compound & symmetry & system & theory & remark & result & expt. \\
\hline
body-centered tetragonal In & - & bismuth substitutional, 1 out of 32 & r2SCAN+SOC & doubtful: it includes the strain energy of another functional's geometry & substitution energy E$_{sub}$ 0.22 eV & - \\
V$_{6}$FeIr & No. 200 & cobalt dopant on an iron site, 1 out of 4 & DFT-PBEsol & - & substitution energy E$_{sub}$ -0.04 eV & - \\
TiPt$_{4}$Se$_{10}$ & No. 164 & neutral selenium-on-platinum antisite defect (site 2 of 2), 45-atom simulation cell, with respect to the elemental phases & HSE06+D3(BJ) & doubtful: it includes the strain energy of another functional's geometry & formation enthalpy 2.05 eV & - \\
Ba2VPO7 & Cm & neutral O vacancy (site 2 of 5), 33-atom cell & DFT-HSE06 & - & avg. 1NN radial relaxation around the defect (+ outward, − inward) -0.367 Å; greatest distance moved by any host atom 0.384 Å & - \\
GeS & - & two-dimensional (2D) nanosheet & r2SCAN+SOC & doubtful & electron affinity 3.92 eV & - \\
MgZrCo$_{4}$ & No. 216 & tin dopant on a magnesium site, 1 out of 4 & r2SCAN+rVV10 & doubtful: it includes the strain energy of another functional's geometry & substitution energy E$_{sub}$ -0.27 eV & - \\
In$_{3}$Ga$_{3}$NP$_{4}$As & No. 1 & - & r2SCAN+D3(BJ)-ATM & - & average electron effective mass 0.08 m₀ & - \\
ScPtNiGa(10-10) & No. 186 & slab thickness = 14.4 Å & SOGGA & - & average DOS within approximately ±0.2 eV of the Fermi level 0.617 states/eV per atom & - \\
Na$_{2}$CdGeO$_{4}$ & No. 82 & - & OFR2 & - & m$_{h}$* (harmonic average over directions) 2.914 m₀ & - \\
InSb$_{3}$Se$_{6}$(010) & No. 11 & slab thickness = 6.1 Å & HSEsol & doubtful & electron affinity 4.35 eV & - \\
Al$_{8}$As$_{3}$PSb$_{4}$ & No. 5 & - & DFT-HSE06 & - & m$_{h}$* (harmonic average over directions) 0.286 m₀; mixing enthalpy with respect to I-42d Al$_{2}$AsSb and I-42d Al$_{2}$PSb 1.377 meV atom⁻¹ & - \\
InTe & No. 58 & - & DFT-r2SCAN & - & atomic volume 30.1 Å^3/atom & InTe (Fm-3m): volume = 29.22 Å³/atom (diffraction) \\
Ti$_{5}$Ga$_{2}$C$_{3}$ & No. 166 & silicon dopant on a gallium site, 1 out of 8 & DFT-r2SCAN & - & cell parameter a 3.074 Å; c lattice constant 47.14 Å; average of the 12 shortest interatomic distances from the doping site 2.928 Å; relative change in mean atomic volume -0.583 % & - \\
In$_{2}$AlP$_{3}$(010) & No. 8 & slab thickness = 18.3 Å & PBEsol+D3(BJ) & doubtful: it includes the strain energy of another functional's geometry & surface formation energy 1.07 J m-2 & - \\
In$_{3}$GaAl$_{3}$N$_{7}$ & No. 8 & neutral nitrogen self-interstitial, 42 atoms per supercell & DFT (LDA) & doubtful & calculated maximum bandgap in the neighbourhood of the Fermi energy 0.591 eV & - \\
ScAgSn & P-6m2 & (11-20) surface, 4.7 Å film & vdW-DF & - & average DOS within approximately ±0.2 eV of the Fermi level 1.096 states/eV per atom & - \\